With Stillinger-Weber (force field), we obtain for HgZn₅Te₆ (#21) a min. optical phonon freq. at Γ (imag. as negative) of 56.27 cm-1.
Calculations on RbHI₂ (#15) (lattice fixed to that of CsHI₂) with rVV10 yield a calculated minimum direct band gap of 3.488 eV.
With vdW-DF2, we obtain for face-centered tetragonal In a mean atomic volume of 34.5 Å³/atom. When it is measured, the volume is 26.02 Å³/atom (diffraction).
Calculations on TeP₂O₆F₂ (#147) (under biaxial strain of +0.5% in the (0001) plane) with HSE06+D3 yield a min. optical phonon freq. at Γ (imag. as negative) of 31.66 cm-1.
Calculations on Hf₂TiAl (#225) with PBEsol yield a min. optical phonon freq. at Γ (imag. as negative) of 107.8 cm-1.
With PBEsol+D3, we obtain for Sr₄BiTe₂Br (#139) a GH of 19.97 GPa, an E_Hill of 50.04 GPa, an elastic constant C11 of 90.51 GPa, an elastic constant C12 of 7.82 GPa and an elastic constant C13 of 8.17 GPa.
With PET-OMat-S (machine-learned potential), we obtain for AgCr₄NiTe₈ (#216) a compression modulus of 52 GPa.
Calculations on YAgAu₂ (#123) (lattice fixed to that of YRhAu₂) with WC+SOC yield a D(E) averaged from about 0.2 eV below to about 0.2 eV above EF of 0.630 states/eV per atom and a mean carrier speed at the Fermi energy of 5.120 10⁵ m/s.
With PBEsol, we obtain for Na₂CuAsS₄ (#121) (remark: doubtful) an average high-frequency dielectric constant of 7.556 and a polarization-averaged long-wavelength refractive index of 2.749.
With PET-OMAD-S (machine-learned potential), we obtain for NbMo5 (Cmmm) a compression modulus of 242 GPa.
Calculations on Zr2OS (P63/mmc) with HSE06 (remark: doubtful: it includes the strain energy of another functional's geometry) yield a formation enthalpy of -1.97 eV per atom.
Calculations on Zr₂Pt₂GaSb (#122) with DD-PBE0 yield a calculated minimum direct band gap of 1.313 eV.
Calculations on InZnF3 (Pm-3m) with GW (G0W0@r2SCAN) yield a calculated bandgap of 4.93 eV.
Calculations on Rh₂Cu₃ (#166) (under biaxial strain of +0.5% in the (0001) plane) with PBEsol yield a min. optical phonon freq. at Γ (imag. as negative) of 73.17 cm-1.
Calculations on GaAs (#194) with PET-OMAD-S (machine-learned potential) yield an elastic constant C44 of 9.74 GPa, a Poisson's ratio (Voigt–Reuss–Hill average) of 0.428, a polycrystalline longitudinal sound velocity of 3.797 km s⁻¹, a speed of sound (shear waves, polycrystal) of 1.347 km s⁻¹ and a Debye temperature from elastic constants of 170.8 K. As measured, GaAs (F-43m) has a Poisson's ratio of 0.24, a transverse speed of sound of 3.35 km/s (single crystal, 300 K, piezoelectrically active shear mode) and a Debye temperature of 360 K (effective value at 300 K). As measured, GaAs (cubic, F-43m) has a longitudinal speed of sound of 5.2 km/s.
Calculations on alpha-Sn (ε_[110] = -1%, uniaxial) with PBEsol yield a mean atomic volume of 34.7 Å³/atom. When unstrained Sn (Fd-3m) is measured, the volume is 34.19 Å³/atom (diffraction).
With vdW-DF3-opt1, we obtain for BaMgBiH (#129) a formation enthalpy of -0.72 eV per atom.
Calculations on GaAlP2 (P3m1) with PBEsol yield a GH of 47.74 GPa, an E_Hill of 120.8 GPa, an elastic constant C11 of 155.8 GPa, an elastic constant C12 of 57.02 GPa and an elastic constant C13 of 41.01 GPa.
With PBEsol+SOC, we obtain for Cs₂IrClBr₅ (#107) (remark: doubtful) a D(E) averaged from about 0.2 eV below to about 0.2 eV above EF of 0.517 states/eV per atom, a largest single-site spin moment (m_max) of 0.154 μB and a largest orbital moment magnitude on any atom of 0.217 μB.
With M08-HX, we obtain for CuCNSe (#186) a calculated minimum direct band gap of 5.106 eV.
Calculations on AuC2N3 (Cmcm) with rVV10 yield an electron effective mass of 0.28 m₀.
Calculations on ordered GaP₀.₅Sb₀.₅ (#31) with B1WC yield a calculated bandgap of 0.73 eV.
Calculations on Co₃Si (#194) with TM yield a D(E) averaged from about 0.2 eV below to about 0.2 eV above EF of 0.962 states/eV per atom.
With HSE06, we obtain for ordered Sr₂.₅Ca₀.₅Ag₂In (#12) a formation enthalpy of -0.31 eV per atom.